Crystal, Symmetry, System, Functional, Remark, Result, observed
CdZn2Se2Te, P3m1, -, r²SCAN+rVV10, -, hole effective mass mh* harmonically averaged over directions 0.247 m0, -
Ta2WMo2Si3, C2/c, "neutral vacancy on the Si sublattice (VSi) (next to 4 Mo, 2 Si and 4 Ta), 32 atoms per supercell", r²SCAN, -, density of states within about 0.4 eV of the Fermi energy 0.512 states/eV per atom, -
HoCuS2, Pnma, "(100) surface, 6.7 Å film", HSE, not the ground state, calculated band gap 2.84 eV, -
Ag4Al3 (11-20), R3m, film thickness 4.4 Å, GGA-PBEsol, doubtful, density of states within about 0.2 eV of the Fermi energy 0.468 states/eV per atom, -
In2SnBi2, C2/m, "Mg incorporated on the In sublattice (MgIn) (2-fold site), substitution level 1/12", optB88-vdW, doubtful: it includes the strain energy of another functional's geometry, substitution energy E_sub -0.14 eV, -
BaTiPt, P4/nmm, -, MS-PBEl, -, density of states within about 0.2 eV of the Fermi energy 1.232 states/eV per atom, -
CaCu2O3, Pmmn, "Cl substituting for O (4-fold site), 1 in 24", TASK, -, density of states within about 0.4 eV of the Fermi energy 0.262 states/eV per atom, -
MoPt9In2, P4/mmm, -, HSE03, -, density of states within about 0.4 eV of the Fermi energy 0.490 states/eV per atom, -
C38-type manganese aluminum germanide, -, "Cu incorporated on the Mn sublattice (CuMn), substitution level 1/8", optB86b-vdW, doubtful: it includes the strain energy of another functional's geometry, substitution energy E_sub 0.62 eV, -
β-iron disilicide, -, "Br incorporated on the Fe sublattice (BrFe) (site 1 of 2), with 12.5% bromine", r²SCAN, -, unit-cell parameter a 10.85 angstrom; b-axis length 7.764 angstrom; lattice parameter c 7.696 angstrom; mean distance between the dopant and its 8 nearest neighbours 2.750 angstrom; relative change in mean atomic volume 10.58 %, -
MnPt3 (0001), P63/mmc, film thickness 6.8 Å, HSE, doubtful, work function 5.29 eV, -
LaPb (001), I41/amd, film thickness 22.1 Å, HSE, -, work function 2.87 eV, -
MoPd2, Cmcm, -, vdW-DF3-opt1, -, density of states within about 0.2 eV of the Fermi energy 0.573 states/eV per atom, -
MgZrZn2, -, "thin (110)-oriented layer, ~9 Å thick, outermost Mg replaced by In", HISS, -, density of states within about 0.2 eV of the Fermi energy 0.425 states/eV per atom, -
Sr2Pd2Ga, C2/c, "(100) surface, 9.8 Å film", r²SCAN, -, nearest-neighbor distance averaged over all atoms 2.726 angstrom; film thickness (nucleus to nucleus) 8.471 angstrom; shortest interatomic contact 2.513 angstrom, -
Zr4FeAg, P4/mcc, "(101) surface, 8.4 Å film", AM05, doubtful: it includes the strain energy of another functional's geometry, surface energy per unit area 1.85 J m⁻², -
Zn2In3, -, "(100) film, about 11 Å thick", r²SCAN, -, density of states within about 0.2 eV of the Fermi energy 0.412 states/eV per atom, -
YbHg2, P6/mmm, -, r²SCAN, -, mean atomic volume 24.2 Å^3/atom, YbHg2 (P-3m1): volume = 24.45 Å³/atom (diffraction)
In2SnBr2I2, P-1, "neutral Br-on-I antisite defect (BrI), 35 atoms per supercell", GGA-PBEsol, -, average outward movement of the atoms coordinating the defect site -0.098 angstrom; displacement d_max of the most displaced host atom 0.166 angstrom, -
PtCu2Al, C2/m, -, GGA-PBEsol, -, mean atomic volume 13.0 Å^3/atom, -
Au2BrI, P42cm, "nanosheet, 1L nanosheet", rVV10, -, heat of formation -0.18 eV/atom, -
BaPbCl4 (101), P4/mmm, film thickness 16.3 Å, HSE, -, ionisation energy 7.71 eV, -
CaMg14Zr, P4/mmm, "neutral Zr-on-Mg antisite defect (ZrMg) (site 4 of 5), 32 atoms per supercell", r²SCAN-L, -, density of states within about 0.4 eV of the Fermi energy 0.601 states/eV per atom, -
Na2HgSnSe4, I-4, "Ag incorporated on the Hg sublattice (AgHg), substitution level 1/4", GGA-PBEsol, -, substitution energy E_sub 0.75 eV, -